Calculated properties

[HSE] tetragonal YSc4N5 (I4/m), under biaxial strain of -1% in the (110) plane: calculated smallest valence-to-conduction band gap at the same k-point = 1.513 eV
[r²SCAN] tetragonal BaCaTi2O6 (P4/mmm), under 8 GPa: volume per atom = 11.6 Å³/atom
[LDA] monoclinic TiIrPd2Si4 (Pm), under biaxial strain of +2% in the (001) plane: N(E) within ~0.2 eV of E_F = 0.309 states/eV per atom
[GGA-PBE] tetragonal TiVO4 (I-4m2), under biaxial strain of +1.2% in the (001) plane: strain along the (001) plane normal = -1.783 %
[GGA-PBE] tetragonal Zn3Ge2 (P4/mbm), under 16 GPa: calculated band gap E_g = 0.00 eV
[PBE+D3(BJ)] WNbS4 (P-6m2): formation energy from the elements = -1.04 eV/atom
[GGA-PBEsol] hexagonal V2SeS (P-6m2): N(E) within ~0.2 eV of E_F = 0.856 states/eV per atom, ⟨v_F⟩ = 3.079 10⁵ m/s
[GGA-PBEsol] hexagonal TiCoSi (P-62m): volume per atom = 12.6 Å³/atom
[LDA] orthorhombic W2MoSi6 (C222): volume per atom = 13.1 Å³/atom
[GGA-PBEsol] beta-Ge3N4, under biaxial strain of -3.6% in the (0001) plane (remark: without LO-TO splitting): highest-frequency Γ mode without LO–TO splitting = 952 cm^-1 [measured: unstrained Ge3N4 (Fd-3m): highest zone-centre phonon 856 cm⁻¹ (powder, Raman spectroscopy)]
[GGA-PBE] tetragonal Y2ScInN4 (I-4m2), under biaxial strain of +4.5% in the (001) plane (remark: doubtful): reciprocal of the direction-averaged inverse hole effective mass = 0.355 m_e
[r²SCAN] Sb2SeTe2, nanosheet: EA = 4.30 eV
[PET-OMAD-S (machine-learned potential)] tetragonal SbTe4 (P4/mcc): volume per atom = 30.9 Å³/atom
[GW (G₀W₀@PBE)] rhombohedral KO3Br (R3m), under biaxial strain of -2% in the (0001) plane: calculated smallest valence-to-conduction band gap at the same k-point = 6.550 eV
[rev-vdW-DF2] Nb4AlC3 MAX phase: N(E) within ~0.4 eV of E_F = 0.292 states/eV per atom
[PET-MAD-S 1.6 (machine-learned potential)] monoclinic HfZrSiPd (Pm): volume per atom = 18.2 Å³/atom